Computed values

- CsCl-type AlPd, -0.5% uniaxial strain along [111]: r²SCAN+rVV10 mean atomic volume 14.1 Å3/atom
- CaB2O4 in Cccm: DFT-LDA mean atomic volume 9.2 Å3/atom [experiment: CaB2O4 (Pccn): volume = 10.35 Å³/atom (diffraction)]
- AuCs in Pm-3m: rSCAN mean atomic volume 39.2 Å3/atom [experiment: volume = 38.60 Å³/atom (293 K, diffraction)]
- PdPt5S12 in C2/m, +1.6% uniaxial strain along [100]: r²SCAN+D3(BJ) mean atomic volume 19.2 Å3/atom
- HfZr2S2Te3Se in P1, Cm order with 31% unlike pairs: rVV10 mean atomic volume 28.5 Å3/atom
- RbCuZnS2 in Cmme: HSE06 hybrid DFT mean atomic volume 24.0 Å3/atom
- MnI3 in P6_3/mcm: rev-vdW-DF2 mean atomic volume 33.5 Å3/atom
- Ga3InCo2Y4 in Cm, +3% uniaxial strain along [010]: DFT (PBEsol) mean atomic volume 20.5 Å3/atom
- Ba2ZrTiO6 in P4/mmm: r2SCAN meta-GGA mean atomic volume 13.9 Å3/atom
- VAg3Se4 in Imm2: DFT (PBEsol) mean atomic volume 24.3 Å3/atom
- Zn4Ru2Lu3 in C2/m: SG4 mean atomic volume 17.7 Å3/atom
- Hg4MgSe2Te3 in R3m: DFT (PBEsol) mean atomic volume 31.8 Å3/atom
- Al4In2As3Sb3 in P3m1: PET-OMAD-S+D3(BJ) (machine-learned potential) mean atomic volume 26.8 Å3/atom
- PbCdRb2Te4 in I-42m: r2SCAN meta-GGA mean atomic volume 37.8 Å3/atom
- CrAl in Fd-3m, +3% biaxial strain in the (110) plane: r2SCAN meta-GGA mean atomic volume 14.5 Å3/atom
- WGe2 in I4/mmm, +2.4% biaxial strain in the (110) plane: MACE-MPA-0 (machine-learned potential) mean atomic volume 16.1 Å3/atom